GaB₂P₃ (#156) by SevenNet-0 (machine-learned potential) => isotropic shear modulus μ (Hill approximation) 46.86 GPa, modulus of elasticity (Hill average) 124.3 GPa, single-crystal elastic constant C11 181.2 GPa, single-crystal elastic constant C12 86.24 GPa, single-crystal elastic constant C13 82.68 GPa, single-crystal elastic constant C33 210.5 GPa
TaRu₂Sb (#123) by WC => calculated band gap 0.00 eV
Si₃Ge (#12) by hybrid DFT (HSE06) => volume 20.7 A^3/atom
Pt5Ag (Cmmm), on the lattice of Pt5Cu by DFT (r2SCAN) => average nearest-neighbor distance ⟨dNN⟩ 2.731 Å, mean Ag-site bond distance (CN = 12) 2.751 Å
GaSb3Se4Te2 (R3m), +0.8% biaxial strain in the (0001) plane by DFT (r2SCAN) (remark: doubtful: the gap is so narrow that the bands may be crossed or inverted) => calculated band gap 0.03 eV
MgTi2Rh3 (P4/mmm) by rSCAN => DOS within ~0.2 eV of EF 0.711 states/eV per atom
FrCsAgGaCl6 (F-43m), on the lattice of FrCsAgInCl6 by PBEsol+SOC => calculated band gap 0.85 eV
ZrSn₃S₇Se (#156) by PET-MAD-S 1.6+D3(BJ) (machine-learned potential) => bulk modulus 39 GPa
BeSe (P42/mnm) by PET-OMAD-S (machine-learned potential) => volume 17.7 A^3/atom
WHf2O6 (C2) by PET-OMat-S (machine-learned potential) => isotropic shear modulus μ (Hill approximation) 15.73 GPa, modulus of elasticity (Hill average) 41.37 GPa, Γ-point frequency of the computational cell's topmost phonon branch 914.3 cm-1, VRH Poisson's ratio 0.315, vL (polycrystal) 3.338 km s⁻¹, shear sound speed (polycrystalline) 1.736 km s⁻¹
TiMo3S6Te2 (P3m1), +1.5% biaxial strain in the (0001) plane by r2SCAN+D3(BJ) => frequency of the lowest Γ-point optical mode (negative values denote imaginary frequencies) 17.62 cm-1
InAl₃N₂As₂ (#156), +0.5% equibiaxial strain in (112̄0) by DFT (PBEsol) (remark: doubtful) => e-ph coupling constant 0.162, conduction-electron mean free path at room temperature 21.50 nm
BaZn₂Al₃ (#191) by BLYP => volume 22.7 A^3/atom
Cu₂SnS₂Se (#44) by PET-OMAD-S (machine-learned potential) => enthalpy of formation -0.34 eV atom⁻¹
BaMgNa₂V₂O₈ (#147) by DFT-LDA => volume 12.7 A^3/atom
K₂AuH₅ (#107) by hybrid DFT (HSE06) => calculated minimum direct energy gap 2.594 eV
CaCdZnS3 (Cm) by DFT (PBEsol) => hole effective mass (harmonic mean over directions) 0.618 m_e, isotropic shear modulus μ (Hill approximation) 11.27 GPa, modulus of elasticity (Hill average) 31.72 GPa, VRH Poisson's ratio 0.408, vL (polycrystal) 4.501 km s⁻¹
In₄P₃As (#156), +2.4% [0001] uniaxial strain, lateral dimensions fixed by DD-RSH-CAM => calculated minimum direct energy gap 0.802 eV
Hf₂Pd₃Ag (#99) by BEEF-vdW => single-crystal elastic constant C33 221.3 GPa, single-crystal elastic constant C44 62.75 GPa, VRH Poisson's ratio 0.323, vL (polycrystal) 4.199 km s⁻¹, shear sound speed (polycrystalline) 2.147 km s⁻¹, Debye temperature from elastic constants 274.2 K
HfZrS₂Se₂ (#8) by PET-MAD-S 1.6+D3(BJ) (machine-learned potential) => frequency of the lowest Γ-point optical mode (negative values denote imaginary frequencies) 61.73 cm-1
In₄AlGaN₆ (#6), +2% [100] uniaxial strain, lateral dimensions fixed by hybrid DFT (HSE06) => frequency of the lowest Γ-point optical mode (negative values denote imaginary frequencies) 83.71 cm-1
WTiSi₂C₄ (#156) by MACE-MPA-0 (machine-learned potential) (remark: doubtful: the cell is unstable against strain in DFT) => bulk modulus 173 GPa
GaSiCN (P3m1) by M06-HF => calculated minimum direct energy gap 10.19 eV
BiS₂ (#2) by HISS+SOC => calculated band gap 1.66 eV; vs lab value: BiS2 (monoclinic high-pressure phase, C2/m): band gap = 1.1 eV (powder, UV-Vis-NIR spectroscopy)
Sn2Ge3 (Imm2) by SevenNet-l3i5 (machine-learned potential) => isotropic shear modulus μ (Hill approximation) 15.61 GPa, modulus of elasticity (Hill average) 42.70 GPa, Γ-point frequency of the computational cell's topmost phonon branch 218.2 cm-1, VRH Poisson's ratio 0.368, empirically predicted hardness HV 2.356 GPa, vL (polycrystal) 3.728 km s⁻¹
HfIn₃N₄ (#221), +1.6% equibiaxial strain in (110) by hybrid DFT (HSE06) => frequency of the lowest Γ-point optical mode (negative values denote imaginary frequencies) 67.83 cm-1
Sb₂AlP₂As (#164) by SG4 => enthalpy of formation -0.04 eV atom⁻¹
ZnCd₂HgSe₄ (#25) by DFT (r2SCAN) => frequency of the lowest Γ-point optical mode (negative values denote imaginary frequencies) 23.78 cm-1, average κL at room temperature 1.654 W/(m·K), mean κ_lat of the monoisotopic crystal at room temperature 1.668 W/(m·K)
Ti₂TaCN₂ (#44) by DFT (r2SCAN) => electrical resistivity at 300 K 19.1 micro-ohm cm
LaZrBiO₆ (#149) by r2SCAN+D3(BJ)-ATM => enthalpy of formation -2.65 eV atom⁻¹
MgCd₃SSe₃ (#160), +1% equibiaxial strain in (0001) by DFT (PBEsol) (remark: without LO-TO splitting) => highest phonon wavenumber at q = 0 (without LO–TO splitting) 297 cm-1
SrZn₂P₂ (#164) by DFT-LDA => hole effective mass (harmonic mean over directions) 0.203 m_e